Simulation summary

[GGA-PBEsol] B₂Al₂N₃P [Pm]: V/N = 9.7 Å³ per atom
[r²SCAN+D3(BJ)] Sb₂S₃ (antimony sulfide) [C2/m]: V/N = 25.5 Å³ per atom [measured: Sb2S3 (Pnma): volume 24.16 Å³/atom (diffraction)]
[AM05] Ti₄C₃N [R3̄m]: V/N = 9.7 Å³ per atom
[GGA-PBEsol] RuW₇ [Im3̄m], uniaxial strain ε = -1.6% along [111]: V/N = 15.4 Å³ per atom
[SevenNet-0 (machine-learned potential)] ordered Sn₀.₅Ge₀.₅O₂ [P2₁2₁2]: V/N = 10.9 Å³ per atom
[MACE-MPA-0 (machine-learned potential)] CrMnV₂O₈ [C2/m], +1% equibiaxial strain in (001): V/N = 12.8 Å³ per atom
[vdW-DF-C09] YHf₂Zr [P6̄m2]: V/N = 23.5 Å³ per atom
[GGA-PBE] LiPb₂O₆I [Fm3̄m], -1.5% equibiaxial strain in (111): V/N = 12.9 Å³ per atom
[LDA] AgIn [P4/mmm], +3.6% equibiaxial strain in (001): V/N = 19.6 Å³ per atom
[GFN1-xTB (tight binding)] ordered In₀.₇₅Al₀.₂₅N [P3m1]: V/N = 16.1 Å³ per atom
[Stillinger-Weber (force field)] ZnCd₂Hg₃S₃Te₃ [Cm], +1% equibiaxial strain in (001): V/N = 28.6 Å³ per atom
[GGA-PBEsol] YbTiWO₆ [P4mm]: V/N = 12.5 Å³ per atom
[EAM (force field)] β-tantalum metal [P4₂/mnm], -1% equibiaxial strain in (001): V/N = 18.0 Å³ per atom [measured: unstrained Ta (P-421m): volume 18.34 Å³/atom (diffraction)]
[SevenNet-l3i5 (machine-learned potential)] LuYAl2O6 [P-3m1]: V/N = 11.7 Å³ per atom
[GGA-PBE] fluorite-type platinum dialuminide: V/N = 17.8 Å³ per atom [measured: volume 17.20 Å³/atom (diffraction)]
[r²SCAN] rock-salt zirconium mononitride [Fm3̄m]: V/N = 12.1 Å³ per atom [measured: volume 11.99 Å³/atom (diffraction)]